First-principles data

At the HSE06 level, a neutral Ti-on-Hf antisite defect (TiHf) in TiHfS4 (Pc, no. 7) (periodic cell with 24 atoms) shows a calculated widest gap near the Fermi level of 1.293 eV and a calculated gap between filled and empty levels of 1.293 eV.
At the PBE level, the (010) surface of CdZn2SSe2 (Cm) (4.1 Å film) shows an ionization potential of 5.89 eV.
At the rev-vdW-DF2 level, a free-standing 2D crystal of MoWO6 (Pm, no. 6) (2-layer-thick film) shows a mean distance to the nearest neighbour of 1.787 Å, a height between the outermost atoms of 13.56 Å and a mean spacing of the layers of 7.212 Å.
At the GW (G0W0@PBE) level, GaIn3O6 (R3, no. 146) shows a calculated band gap of 2.40 eV.
At the revPBE+D3(BJ) level, the GaIn2SbAs2(11-20) surface (P3m1, no. 156) (t_film = 4.4 Å) shows a calculated smallest direct gap of 1.588 eV.
According to PBEsol, AgCuS (Cmcm) has a lattice constant a of 3.916 Å, a lattice constant b of 6.752 Å, a lattice constant c of 8.055 Å, a density of 6.345 g/cm³, a mean distance to the nearest neighbour of 2.304 Å and a shortest distance between two atoms of 2.250 Å. In the lab, it shows a = 4.06, b = 6.66, c = 7.99 Å (diffraction, on the paper's own axes) and a density of 6.26 g/cm³ (stromeyerite, calculated from X-ray cell).
According to MACE-MPA-0 (machine-learned potential), AlTiSc6N8 (Fm-3m, no. 225) has a volume of 10.9 Å³/atom.
At the PBE level, PtRbCsCl6 (F-43m, no. 216) shows an electron effective mass of 0.92 m_e.